Simulation summary

## Ge2Si2Sn in Imm2, uniaxial strain ε = +1.5% along [100]
HSE06 results
computed energy gap: 0.5 eV

## S3SeW2 in P3m1
vdW-DF-cx results
computed minimum direct energy gap: 1.422 eV

## Hf5Si2Sn in I4/mcm
r2SCAN results
DOS near EF (about ±0.4 eV): 0.844 states/eV per atom

## Cd5SSeTe3 in Cm
BEEF-vdW results
electron effective mass: 0.06 mₑ

## LuNiGa5 in P4/mmm
PBEsol results
ρ: 8.455 g/cm^3
mean nearest-neighbor separation: 2.577 Å
unit-cell edge length a: 4.163 Å
c lattice constant: 6.598 Å
mean Lu-site bond distance (CN = 14): 2.963 Å

## Co7Nb2 in C2/m
PBEsol results
unit-cell edge length a: 4.505 Å
b-axis length: 7.960 Å
c lattice constant: 6.071 Å
ρ: 9.518 g/cm^3
mean nearest-neighbor separation: 2.366 Å
∠(a, c) of the conventional cell: 106.5 °
experiment: a = 4.587, b = 8.151, c = 6.222 Å (synchrotron powder X-ray diffraction, on the paper's own axes)

## AgAl2CuS2Te2 in P1, P1 chemical order, 58% hetero-pairs
r2SCAN results
ρ: 4.697 g/cm^3
mean nearest-neighbor separation: 2.397 Å
unit-cell edge length a: 6.976 Å
b-axis length: 7.021 Å
c lattice constant: 8.229 Å

## Rh5Ta in Cmmm
HSE06 results
computed energy gap: 0.0 eV

## elemental bromine in I4/m
HSE06+D3 results
computed energy gap: 2.9 eV

## akimotoite (MgSiO3) in R-3, -3% biaxial strain in the (11-20) plane
TASK results
onset of the high-absorption region (α ≥ 10/μm): 10.06 eV
R(589 nm): 5.461 %
real refractive index (589 nm): 1.610
extinction coefficient k at 589 nm: 0.000
real refractive index (193 nm): 1.696
extinction coefficient k at 193 nm: 0.000
experiment: unstrained MgSiO3 (enstatite (orthorhombic)): refractive index = 1.65 (at 589 nm, single value)

## Pt5Cd in Cmmm
r2SCAN results
remark: doubtful: two programs disagree under PBEsol
b-axis length: 12.04 Å

## CaMn2P2 in I4/mmm, biaxially strained by +0.5% in the (001) plane
MACE-MPA-0 (machine-learned potential) results
cell volume per atom: 15 A^3/atom